At the r2SCAN level, Zr10Co5Ir4CuSn2Bi8 [P-4] shows a calculated energy gap of 0.86 eV.

According to r2SCAN, Cs2Co3NbS4 [C222] (wavelength: 633, thickness: 10) has a CIE b* of 3, a metric chroma (C*) of 3, a solar absorptance α_s (flat surface) of 69 %, a visible light transmittance of a film 10 nm thick of 46 %, a width of the photon-energy interval showing hyperbolic behaviour of 0.00 eV and an absolute reflectance anisotropy between polarizations at 633 nm of 12 points.

At the r²SCAN+rVV10 level, the (100) surface of LaInSe2 [Fd-3m] shows an ionisation energy of 4.06 eV.

At the r²SCAN+rVV10 level, Tl2HgS4 [P-42m] shows a cell volume per atom of 26.3 Å3/atom.

At the r²SCAN with the coupling to phonons level, Ti5Si3 [I4/mcm] (spin-orbit: if heavy) shows a Sommerfeld coefficient γ (r2SCAN, SOC-corrected where applicable) of 14.02 mJ/(mol K²).

According to r²SCAN+rVV10, ScHf2Ti3CuTe2 [Amm2] has a bulk modulus B of 120 GPa.

At the HSEsol level, Cd4Se3S [Pmn21] shows an ε_s of 9.0.

According to a learned potential, at 300 K with vibrations, on a structure that the potential relaxed and DFT didn't, LaBO3 [P21/m] has a finite-temperature volume V at 300 K (MLIP, vibrations included) of 12.85 Å3/atom. In experiments on LaBO3 (Pnma), the volume is 12.52 Å³/atom (diffraction).

At the Boltzmann equation in PET-MAD, on a structure that the potential relaxed and DFT didn't level, Mg2SnTa2O9 [R-3c] (temperature: 300) shows a coherence fraction κ_C/κ_L at 300 K (MLIP, BTE) of 7.66 %, a fractional four-phonon scattering rate Γ_4/Γ_tot of heat-carrying phonons at 300 K from the Boltzmann transport equation (BTE) using an ML interatomic potential of 3.1 %, a Λ_50 at 300 K (phonon BTE, MLIP) of 40.0 nm, an a-axis lattice thermal conductivity at 300 K (BTE, machine-learned potential) of 6.18 W/m-K, a b-axis lattice thermal conductivity at 300 K (machine-learned interatomic potential, phonon BTE) of 6.18 W/m-K and a lattice thermal conductivity κ_L in the c direction at 300 K from the phonon BTE with a machine learning interatomic potential of 6.76 W/m-K.

According to HSE06, MgTe [P6422] has a calculated energy gap of 2.54 eV. In experiments on MgTe (phase not stated), the band gap is 3.49 eV.

According to r2SCAN, MoGaAl4 [C2221] has a cell volume per atom of 15.2 Å3/atom.

According to r²SCAN+rVV10, GeIrS [P21/c] has a net spin moment of 0.00 μB/atom.

At the PBE0 level, NaAlSi6O(CN2)4N6 [P1] shows an optical permittivity ε_opt of 2.95, a lowest optical phonon frequency at Γ of 13 cm-1 and a highest Γ-point phonon frequency including LO–TO splitting of 2501 cm-1.

At the r²SCAN+rVV10 level, RbCu2I3 [Cmcm] shows a shear modulus of 8 GPa and an E-modulus of 22 GPa.

At the HSE06+D3 level, MgZn2O3 [Cmc21] shows a maximum phonon frequency ω_max at Γ (HSE06, no NAC) of 572 cm-1, a HSE06 IR intensity ratio I_max/ΣI of 28 %, an IR intensity of the strongest mode (HSE06) of 828 km/mol per formula unit and a total IR intensity per unit volume (HSE06) of 42.66 km/mol per Å³.

According to r²SCAN, quasi-harmonic to first order, LiCu3 [Pm-3m] has an α_V/3 at 300 K (r2SCAN) of 18.4 ppm/°C, an average Grüneisen parameter at 300 K (r2SCAN) of 1.78 and a constant-volume thermal pressure coefficient at 300 K from the r2SCAN functional of 5.72 MPa/K.

At the Slack's formula on r²SCAN's elastic constants level, CrZrV2O6 [R3] shows a κ_L (Slack, 300 K) of 11.5 W/m-K.

At the r²SCAN+U level, BaCuAs2O7 [P21/c] (remark: without scattering by spins) shows a BTE-calculated LTC along the a axis at 300 K using r2SCAN+U of 1.35 W/m-K, a lattice thermal conductivity along the b axis at 300 K (BTE, r2SCAN+U) of 2.35 W/m-K, a phonon thermal conductivity in the c direction at 300 K from the BTE with r2SCAN+U force constants of 2.22 W/m-K, a lattice thermal conductivity along the most conductive direction at 300 K (BTE, r2SCAN+U) of 2.35 W/m-K and an average lattice thermal conductivity of the isotopically pure crystal at 300 K (BTE, r2SCAN+U) of 1.89 W/m-K.

According to r²SCAN+rVV10, NaW3Te3 [C2/m] has a shear modulus of 15 GPa and an E-modulus of 39 GPa.

According to r²SCAN+U, WBO3 [P63/m] has an E_f of -2.05 eV per atom.

According to a learned potential, quasi-harmonic to first order, on a structure that the potential relaxed and DFT didn't, MnCoAs [F-43m] has an α_L (directional avg., 300 K, ML potential) of 12.1 ppm/°C, a mean α_L (ML potential, 300–1000 K) of 12.9 ppm/°C, a mean Grüneisen constant at 300 K using a machine-learned force field of 1.63, a MLIP-predicted isochoric thermal pressure coefficient at 300 K of 4.37 MPa/K, a MLIP-predicted coefficient of thermal expansion α_a at 300 K of 12.1 ppm/°C and a MLIP-predicted axial thermal expansion coefficient α_b at 300 K of 12.1 ppm/°C.

According to r2SCAN, NaPd3H4(010) [Pbam] has a work function φ of 3.20 eV.

According to r²SCANh, LaAgTi2O6 [P2/c] has an E_f of -3.04 eV per atom.

According to r²SCAN+rVV10, KNaAl2Sb8 [Pmn21] (temperature: 300) has a highest principal lattice thermal conductivity (LTC) at 300 K from an r2SCAN phonon BTE calculation of 1.77 W/m-K, a Tr(κ_L)/3 of the isotopically pure material at 300 K (BTE, r2SCAN functional) of 0.89 W/m-K, a four-phonon contribution to the total scattering rate of heat-carrying phonons at 300 K (BTE, r2SCAN) of 19.3 %, a Λ at κ_cum/κ_L = 0.5 (r2SCAN phonon BTE, 300 K) of 10.2 nm, a κ_lat along the a axis at 300 K from the phonon Boltzmann equation in r2SCAN of 1.77 W/m-K and a lattice thermal conductivity along the b axis at 300 K (BTE, r2SCAN) of 0.42 W/m-K.

At the r2SCAN level, GaAlP2(11-1) [Cm] shows a surface formation energy of 0.78 J/m^2.

At the r2SCAN level, BaHg5(11-20) [P6/mmm] shows a work function φ of 3.41 eV.

According to r2SCAN, La2Pd5Au12 [R-3m] has a mass density of 14.59 g/cm3, a decomposition energy ΔE_d (compound minus competing phases) of 30 meV/atom, a cohesive energy of 4.08 eV per atom and a density of states at the Fermi energy of 0.34 per eV per atom.

At the r2SCAN level, BPON2 [Cc] shows a bulk modulus B of 158 GPa.

According to a fit to the RPA's screening (on r²SCAN's bands), Cu2ZnGaAlSe5 [P1] has a screening parameter μ of 1.22 Å⁻¹.

At the r2SCAN level, TiNb6MoC8 [Fm-3m] shows a bulk modulus B of 311 GPa.

At the HSE06 level, KAsS2 [C2/c] shows a calculated direct gap E_g^dir of 3.01 eV.

At the r2SCAN level, MgNi3Ge2 [P6mm] (remark: the magnetic order is undecided) shows a net spin moment of 0.05 μB/atom.